1. Ni$_8$Sn$_7$VB$_{16}$O$_{48}$ (R$\bar{3}$, no. 148): r2SCAN+U ΔH$_f$ -2.21 eV atom⁻¹
2. GaSb (P4/nmm, no. 129): r2SCAN+rVV10 ΔH$_f$ 0.03 eV atom⁻¹ [measured: GaSb (F-43m): formation enthalpy -41.9 kJ/mol]
3. CoP$_3$ (Im$\bar{3}$, no. 204): r2SCANh ΔH$_f$ -0.48 eV atom⁻¹ [measured: formation enthalpy -64 kcal/mol (298 K)]
4. V2P3O10 (P21/m): r2SCAN+rVV10 ΔH$_f$ -2.48 eV atom⁻¹
5. Pt$_2$Y$_4$GeAs (Pm, no. 6): r²SCAN ΔH$_f$ -1.31 eV atom⁻¹
6. ErCuSi (P63/mmc): r²SCAN ΔH$_f$ -0.74 eV atom⁻¹
7. ZrCaO$_3$ (Cmcm, no. 63): r²SCAN ΔH$_f$ -3.56 eV atom⁻¹ [measured: ZrCaO3 (Pnma): formation enthalpy -3.682 eV/atom (powder, 298.15 K, hydrofluoric acid solution calorimetry)]
8. Ta$_2$CaO$_6$ (P$\bar{3}$1m, no. 162): r2SCAN+rVV10 ΔH$_f$ -3.28 eV atom⁻¹
9. YPdCd2 (Cmcm): r²SCAN ΔH$_f$ -0.59 eV atom⁻¹
10. Ag$_3$NaO$_2$ (Ibam, no. 72): r²SCAN ΔH$_f$ -0.58 eV atom⁻¹
11. TlNa$_5$F$_8$ (I$\bar{4}$, no. 82): r2SCAN+rVV10 ΔH$_f$ -2.73 eV atom⁻¹
12. Zn$_3$Ag$_2$Ca (P6/mmm, no. 191): r²SCAN ΔH$_f$ -0.24 eV atom⁻¹